Simulation summary

[r²SCAN] N₂O₅Zr₄ in C2/c: calculated VBM–CBM gap = 2.67 eV
[r²SCAN] BeIn₂Te₄ in I-4: theoretical density = 5.49 g cm⁻³, energy relative to competing phases = -2 meV/atom, cohesive energy (E_coh) = 2.98 eV per atom
[G₀W₀@r²SCAN] NTi₃ in R-3c: excited-electron lifetime at 2 eV from one-shot GW = 3.9 fs, inelastic mean free path (IMFP) of 2 eV electrons from G₀W₀ = 1.0 nm, inelastic mean free path (IMFP) of 5 eV electrons from G₀W₀ = 0.2 nm, G0W0 quasiparticle lifetime of holes 2 eV below the Fermi level = 2.5 fs, hole IMFP at 2 eV (G0W0) = 0.5 nm
[r²SCAN+rVV10] Cs2HgSbCl6 in Fm-3m: theoretical density = 4.14 g cm⁻³, energy relative to competing phases = 76 meV/atom, cohesive energy (E_coh) = 2.80 eV per atom, N(E_F) = 0.21 per eV per atom
[r²SCANh] Cs3(P2O2F10)(PF6) in P-1: calculated smallest direct gap = 6.19 eV, theoretical density = 3.52 g cm⁻³, energy relative to competing phases = 68 meV/atom
[PBEsol] NZr in P6₃/mmc: compression modulus = 267 GPa; vs measured: NZr (Fm-3m): bulk modulus 248 GPa
[RPBE against the same mixture relaxed again] Ba₂C₆F₅Sr in P-6m2, compare: mixture: RPBE energy relative to the mixture of competing phases = 80 meV/atom
[r²SCAN] HfO₇P₂ in P2₁/c: energy relative to competing phases = 19 meV/atom
[r²SCAN+rVV10] AsS₃Tl₃(01-11) slab in R3m: γ_surf = 0.36 J/m^2
[r²SCAN+rVV10] PbCdSiS4 in P212121: volume per atom = 24.1 Å3/atom
[r²SCAN] NaYSi2O in R-3m: theoretical density = 2.90 g cm⁻³, cohesive energy (E_coh) = 4.90 eV per atom
[r²SCAN+U] O₃W in P2₁/c: volume per atom = 13.3 Å3/atom; vs measured: O3W (P4/nmm): volume 13.83 Å³/atom (diffraction)